Within r2SCAN+rVV10, Y₃CI₄ in No. 12 is found to have a volume of 30.5 Å³ per atom.

ZrGa₂ in No. 65 was studied in r2SCAN, where its volume equals 17.7 Å³ per atom. When it is measured, the volume is 17.69 Å³/atom (diffraction).